DFT results

Task: estimate the HISS+SOC result for Sr4HfPbO8 (strontium hafnium lead oxide) (P2/m) (+4.5% shear, axes [001] and [010]).
Answer: calculated smallest direct gap 4.330 eV, energy relative to the unstrained structure 6.639 meV per atom and shear stress 3.154 GPa

Task: estimate the HISS+SOC result for Na2LiGaI4 (sodium lithium gallium iodide) (I4/mmm).
Answer: calculated smallest direct gap 2.759 eV

Task: estimate the BLYP result for orthorhombic ZnGeN2 (Pna21) (-1% uniaxial strain along [100]).
Answer: calculated smallest direct gap 2.030 eV
When unstrained ZnGeN2 (beta-NaFeO2-type orthorhombic, Pna21) is measured, the band gap is 3.4 eV (powder, UV-vis diffuse reflectance).

Q: What does HSE06 hybrid DFT give for wurtzite CdO?
A: The calculated smallest direct gap is 1.054 eV.
When CdO (Fm-3m) is measured, the smallest direct gap is 2.2 eV.

Task: estimate the DD-r2SCANH result for RbNa2NbO4 (rubidium sodium niobium oxide) (I-42m).
Answer: calculated smallest direct gap 7.905 eV

Q: What does HSE06 hybrid DFT give for ordered CuIn0.5Ga0.5SeTe (C2) (under biaxial strain of -1.5% in the (001) plane)?
A: The calculated smallest direct gap is 0.991 eV, the energy relative to the unstrained structure is 3.831 meV per atom and the average in-plane normal stress (+ tensile, − compressive) is -1.575 GPa.

Q: What does r2SCAN meta-GGA give for ordered In0.5Al0.5Sb (R3m) (-0.8% [11-20] uniaxial strain)?
A: The calculated smallest direct gap is 0.753 eV.

Q: What does DFT-LDA give for Al5P3O3 (Pmm2)?
A: The calculated smallest direct gap is 0.535 eV.